{"compound": "TiC", "space_group": "P63/mmc", "method": "r2SCAN", "volume [Å^3/atom]": 10.4, "lab value": "TiC (Fm-3m): volume = 10.13 Å³/atom (diffraction)"}
{"compound": "CmNi2GeP", "space_group": "I4mm, #107", "method": "r2SCAN", "maximum local magnetic moment [Bohr magnetons]": 6.84, "magnetisation μ0M [T]": 0.00, "absolute value of the spin polarization at EF [%]": 0.0, "FM stabilisation energy against the most favourable competing order [meV per magnetic atom]": -18}
{"compound": "YRhPtSi", "space_group": "Cmcm, #63", "method": "r2SCAN", "calculated band gap [eV]": 0.00}
{"compound": "AgHf2IrTe4", "space_group": "Fd-3m, #227", "method": "r2SCAN", "elastic shear modulus [GPa]": 10, "modulus of elasticity [GPa]": 28}
{"compound": "UMn2P2", "space_group": "Pnma, #62", "method": "r2SCAN", "maximum local magnetic moment [Bohr magnetons]": 3.21, "magnetisation μ0M [T]": 0.00, "absolute value of the spin polarization at EF [%]": 0.0}
{"compound": "Cs2AuSn", "space_group": "I-42m, #121", "method": "PBE", "formation enthalpy [eV atom⁻¹]": -0.30}
{"compound": "Li5OCl3", "space_group": "P63/mcm", "method": "r2SCAN", "formation enthalpy [eV atom⁻¹]": -1.89}
{"compound": "FeO(OH)", "space_group": "P31m", "system": "double counting: following, kelvin: 600", "method": "PBEsol+DMFT at 600 K", "share of the density of states projected onto magnetic ions at the poorer gap edge in dynamical mean-field theory (0 if there is no gap or a wide band sets it) [%]": 37}